Computed values

Task: estimate the HSE12 result for MgCdCu₃Sn [#186].
Answer: calculated VBM–CBM gap 0.00 eV

Task: estimate the DFT-HSE06 result for SbPbF₇ [#2].
Answer: calculated VBM–CBM gap 5.52 eV

Task: estimate the MS-B86bl result for WMo2S2Se4 [Cm].
Answer: calculated VBM–CBM gap 1.08 eV

Task: estimate the HSE06+D3 result for Pt₅S₈Se₂ [#164] (+1% strain applied along the [11̄00] axis).
Answer: calculated VBM–CBM gap 1.05 eV

Q: What does CAM-B3LYP+SOC give for C₁₆H₄Br₄N₄ [#2]?
A: The calculated VBM–CBM gap is 4.76 eV.

Q: What does DFT-HSE06 give for Ti₂Ag₂ZnF₁₄ [#12] (in the Zr₂Ag₂ZnF₁₄ lattice)?
A: The calculated VBM–CBM gap is 0.79 eV.

Q: What does DD-RSH-CAM give for C₁₀H₉N₃ [#2]?
A: The calculated VBM–CBM gap is 5.20 eV.

Experimentally, FeS (hexagonal troilite, P-62c) has a band gap of 0.04 eV.
Task: estimate the DFT-HSE06 result for iron(II) sulfide (FeS) [#187] (remark: not the ground state).
Answer: calculated VBM–CBM gap 0.00 eV

Task: estimate the DFT-HSE06 result for Ni₄AgPdSn₈ [#12] (under biaxial strain of -2% in the (001) plane).
Answer: calculated VBM–CBM gap 0.00 eV

Task: estimate the r2SCAN+rVV10 result for Hf₅MoCo₄ [#123] (strained +1.5% in shear between [100] and [001]).
Answer: calculated VBM–CBM gap 0.00 eV

Task: estimate the HSE12 result for CaLaPTe [#160].
Answer: calculated VBM–CBM gap 1.58 eV

Q: What does GW (G0W0 from HSE06) give for Ag₂InF₅ [#63] (biaxially strained by +1% in the (010) plane, cell otherwise fixed)?
A: The calculated VBM–CBM gap is 4.63 eV.

Task: estimate the mTASK result for Ga₂Al₂AsSb₃ [#42] (Aem2-type ordering).
Answer: calculated VBM–CBM gap 1.10 eV

Q: What does HSEsol give for LiYbTe2 [R-3m] (remark: 4f levels left out)?
A: The calculated VBM–CBM gap is 1.47 eV.

Q: What does DFT-HSE06 give for rock-salt magnesium sulfide [#225]?
A: The calculated VBM–CBM gap is 3.82 eV.

Q: What does r2SCAN+D3(BJ) give for W₃TaS₂Se₄Te₂ [#156] (ordering with P3m1 symmetry, 0% of pairs unlike)?
A: The calculated VBM–CBM gap is 0.00 eV.

Q: What does r2SCAN+D3(BJ) give for Ag₂TeCl₆ [#148] (ordering with R3̄ symmetry, 67% of pairs unlike)?
A: The calculated VBM–CBM gap is 2.74 eV.

Q: What does WC give for In₄SiO₈ [#12] (at 12 GPa)?
A: The calculated VBM–CBM gap is 1.14 eV.

Q: What does DFT-HSE06 give for Hf5C4N [R-3m]?
A: The calculated VBM–CBM gap is 0.00 eV.

Task: estimate the HSE06+D3(BJ) result for C₄H₉PO₄S [#7] (+3% strain applied along the [001] axis).
Answer: calculated VBM–CBM gap 5.40 eV

Task: estimate the DFT-HSE06 result for Fr2KI3 [P-3m1] (P-3m1 order with 33% unlike pairs).
Answer: calculated VBM–CBM gap 4.51 eV

Task: estimate the DFT-HSE06 result for YGeSi [#63].
Answer: calculated VBM–CBM gap 0.00 eV

Task: estimate the DFT-HSE06 result for Y₄SiPTeSe [#10].
Answer: calculated VBM–CBM gap 0.00 eV

Q: What does r2SCAN+D3(BJ) give for C₃₄H₄₄ [#2] (at 1.5 GPa)?
A: The calculated VBM–CBM gap is 1.52 eV.